First-principles data

δ-Al3Pd2, palladium-site germanium, 3.57% Ge by HSE06 -> DOS within ~0.4 eV of E_F 0.178 states/eV per atom
VMo2TaS8 [Pmm2] by r2SCAN (remark: doubtful: the cells may be in different spin or electronic states, so their differences needn't come from the stated change) -> DOS within ~0.4 eV of E_F 0.470 states/eV per atom
Cr4AgZnTe8 [F-43m] by PET-OMat-S (machine-learned potential) -> cell volume per atom 27 Å³/atom
Sc8S [P-62m] by r2SCAN -> a 8.227 Å, unit-cell parameter c 3.500 Å, mass density 3.171 g/cm³, average nearest-neighbor distance ⟨d_NN⟩ 2.901 Å, mean nearest-neighbour (NN) distance of sulfur for a coordination number of 6 2.700 Å
BeGeN2(010) surface [Pna21, No. 33], 8.9 Å film by HISS+SOC -> computed smallest valence-to-conduction band gap at the same k-point 4.534 eV [experiment: bulk BeGeN2 (Pmc21): band gap 4.9 eV (powder, diffuse reflectance)]
Zr4Ti4Cu3Ag [Cm] by PET-OMat-S (machine-learned potential) -> cell volume per atom 18 Å³/atom
NaLuSe2 [R-3m], (11-20) surface, 10.0 Å film by AM05 -> valence band maximum below the vacuum level 4.4 eV
GeSi5Sn4 [I-4m2, No. 119], neutral silicon vacancy (site 1 of 3), 30-atom cell by HSE06 -> computed highest occupied to lowest unoccupied eigenvalue gap 0.000 eV
Br4CrLi [P2/m, No. 10], freestanding sheet, 2 layers by PBEsol+DMFT -> largest long-lived d-shell local moment in the paramagnetic state 3.160 μB, largest unscreened (instantaneous) d-shell local moment 3.331 μB
Sr2CuGaO3S [P4/nmm], Sn substituting for Ga, 25% Sn by r2SCAN -> a 3.934 Å, unit-cell parameter c 15.71 Å, average distance from the impurity site to the 5 nearest atoms 2.064 Å, relative change in mean atomic volume 3.744 %
BaIn4Sb2 [C2/m, No. 12], neutral indium vacancy (6-fold site), 28-atom cell by BEEF-vdW (remark: doubtful: the average over energy may be far from the value at the Fermi level itself, and can even change the other way) -> DOS within ~0.4 eV of E_F 0.413 states/eV per atom
Fe4MnNi2Pt [Cm, No. 8] by PBEsol -> DOS within ~0.2 eV of E_F 0.996 states/eV per atom, spin polarisation near the Fermi level -43.25 %, Voigt–Reuss–Hill shear modulus 58.19 GPa, VRH Young's modulus 157.9 GPa, maximum atom-resolved spin moment 3.065 μB, isotropic Poisson ratio (VRH) 0.357
NbO2 [Cmcm, No. 63] by PBEsol -> cell volume per atom 13 Å³/atom [experiment: NbO2 (I41/a): volume 11.72 Å³/atom (diffraction)]
SbTeU [P4/nmm, No. 129], neutral tellurium vacancy, 24-atom cell, from the pure elements by HSE06 (remark: doubtful: it includes the strain energy of another functional's geometry) -> defect formation enthalpy ΔH_f 2.9 eV
AuMgSr2 [P4/mmm, No. 123] by r²SCAN+SOC -> DOS within ~0.2 eV of E_F 0.687 states/eV per atom
Nb4Pt [Fmmm, No. 69] by r²SCAN+SOC -> DOS within ~0.4 eV of E_F 0.974 states/eV per atom
FeSi2Zr2 [C2/m, No. 12], neutral iron vacancy, 30-atom cell by r2SCAN -> DOS within ~0.4 eV of E_F 0.572 states/eV per atom
NbTaTi10 [C2/m, No. 12] by optB88-vdW (remark: doubtful: it includes the strain energy of another functional's geometry) -> excess enthalpy over a mechanical mixture of Cmmm Ti5Ta and Cmmm Ti5Nb 0.507 meV per atom
AlNb2Sb3 [P-4m2, No. 115], neutral aluminum-on-antimony antisite (8-fold site), 24-atom cell, from the pure elements by r2SCAN -> defect formation enthalpy ΔH_f 0.0 eV
Al2CuLaNi(100) surface [P4/nmm, No. 129], 6.3 Å film by PBEsol -> DOS within ~0.2 eV of E_F 0.859 states/eV per atom
Ti3Al [P63/mmc], Pb substituting for Ti, 1 in 18 by MACE-MPA-0 (machine-learned potential) -> substitution energy E_sub 1.0 eV
AuSbSn3(010) surface [P21/c, No. 14], 4.5 Å film by PBEsol (remark: doubtful) -> DOS within ~0.2 eV of E_F 0.231 states/eV per atom
Al3Ir2PdZr3 [P-62m, No. 189] by PBEsol -> DOS within ~0.2 eV of E_F 0.425 states/eV per atom
MoNb3Ru(110) surface [Cmcm, No. 63], 8.7 Å film by PBEsol -> work function Φ 4.0 eV
tolovkite (IrSSb) by r2SCAN -> ΔE_f -0.6 eV per atom
MoCr [Fd-3m] by r2SCAN -> cell volume per atom 14 Å³/atom
FO3SeY [P21/c, No. 14], oxygen-site hydrogen (3-fold site), 1 in 12 by TASK -> net spin magnetic moment per cell 1 μB, maximum atom-resolved spin moment 0.417 μB
Ag3Sn [P63/mmc] by r2SCAN -> cell volume per atom 19 Å³/atom [experiment: Ag3Sn (Pmmn): volume 18.49 Å³/atom (diffraction)]
Nb4W3, thin (0001)-oriented layer, about 13 Å thick ({111} on the underlying cubic axes), with Cr for the outermost W by mBEEF (remark: doubtful) -> DOS within ~0.2 eV of E_F 0.875 states/eV per atom
PtSeTe [P-3m1, No. 164] by vdW-DF-C09 -> DOS within ~0.2 eV of E_F 0.356 states/eV per atom
Se4Ta5 [I4/m, No. 87] by r2SCAN -> DOS within ~0.4 eV of E_F 0.476 states/eV per atom
Pd4Sn(100) surface [Fdd2, No. 43], 4.8 Å film by PBEsol (remark: doubtful: the cells may differ in a second way, such as a distortion that only some of them made, so their differences needn't come from the stated change) -> surface energy 1.3 J m-2